First-principles data

crystal	space group	system	method	remark	result	expt.
LaPb2TaO6	Amm2	-	SevenNet-l3i5 (machine-learned potential)	-	enthalpy of formation -2.26 eV atom⁻¹	-
CaPbZr2O6	I-42m	-	r2SCAN meta-GGA	-	calculated lowest direct bandgap 3.830 eV	-
TlCu2Br3	Cmcm	-	GGA-PBEsol	-	enthalpy of formation -0.54 eV atom⁻¹	-
InGaSb2	P3m1	-2.4% uniaxial strain along [11-20]	GGA-PBEsol	-	volume per atom 31.0 Å³ per atom	-
CdMn6CrO12	R-3	-	PBE+U	-	a-axis lattice constant 10.57 Å; c 6.496 Å	-
SnCdTe2	R-3m	-	MACE-MPA-0 (machine-learned potential)	without LO-TO splitting	highest Γ-point phonon frequency 116 cm^-1	-
tin(II) oxide	Pmn21	-	rev-vdW-DF2	-	relative energy E_rel (reference: Cmc21 structure) -39.29 meV atom⁻¹	-
Ga4TeSe2S	R3m	-	PBE+D3(BJ)	-	hole effective mass (harmonic mean over directions) 0.277 m_e	-
LiAlI4	P-4m2	-	PET-OMat-S+D3(BJ) (machine-learned potential)	-	enthalpy of formation -0.89 eV atom⁻¹	-
Al5P2As3	R3m	biaxial ε∥ = -0.5%, (0001) plane	PBE+D3(BJ)	-	volume per atom 21.7 Å³ per atom	-
bismuth scandium oxide	R3c	fixed BiFeO3 cell	r2SCAN meta-GGA	-	mean nearest-neighbour (NN) spacing 2.084 Å; ⟨d⟩ from the Sc site to its 6 NNs 2.072 Å	-
calcium carbodiimide	R-3m	(0001)-plane biaxial strain: +1%, cell clamped out of plane	GGA-PBEsol	-	hole effective mass (harmonic mean over directions) 0.837 m_e; E_strain 1.151 meV atom⁻¹; average in-plane stress (tensile positive) 1.370 GPa	-
TiO2-II	Pbcn	+1% uniaxial strain along [001]	Buckingham (force field)	-	volume per atom 10.0 Å³ per atom	unstrained TiO2 (P42/mnm): volume = 10.38 Å³/atom (diffraction)
PbSi4C5	I-4m2	-	GGA-PBEsol	-	a-axis lattice constant 3.191 Å; c 22.84 Å; density ρ 5.421 g/cm^3; mean nearest-neighbour (NN) spacing 1.932 Å	-
Ta2VSi6	C222	(001)-plane biaxial strain: +3%, cell clamped out of plane	GGA-PBE	-	mean nearest-neighbour (NN) spacing 2.561 Å; minimum first-shell distance around Si 2.539 Å; largest Si–ligand distance in the first coordination shell 2.952 Å	-
delafossite ScCuO2	R-3m	-	r2SCAN meta-GGA	doubtful	hole effective mass (harmonic mean over directions) 0.996 m_e	-